1. NbK₃Se₂Te₂(110) surface in #42, 16.2-Å-thick slab: HISS calculated Eg 2.37 eV
2. TaS2 in R-3m: r2SCAN+D3(BJ) mean atomic volume 19.8 A^3/atom; vs observed: TaS2 (Fmm2): volume 35.06 Å³/atom (diffraction)
3. α-quartz germanium dioxide in #152, lithium-on-germanium substitution (Li_Ge), 1 of 9 replaced: DFT-PBEsol substitutional energy 6.73 eV
4. TaZrK₂O₆ in #225, hafnium-on-zirconium substitution (Hf_Zr), 1 of 4 replaced: DFT-HSE06 substitutional energy -0.17 eV
5. Pd4Cu5 in I4/mmm: r2SCAN+D3(BJ) average DOS within approximately ±0.2 eV of the Fermi level 0.478 states/eV per atom
6. Rb2VF5 in Immm: DFT-r2SCAN net magnetization 0.25 Bohr magnetons per atom
7. Ni₂YCaAs₂ in #164: WC average DOS within approximately ±0.4 eV of the Fermi level 0.565 states/eV per atom
8. ordered Cd₀.₂Zn₀.₈Te in #8, lithium-on-cadmium substitution (Li_Cd), 1 of 5 replaced: DFT-HSE06 calculated E_LUMO − E_HOMO 0.000 eV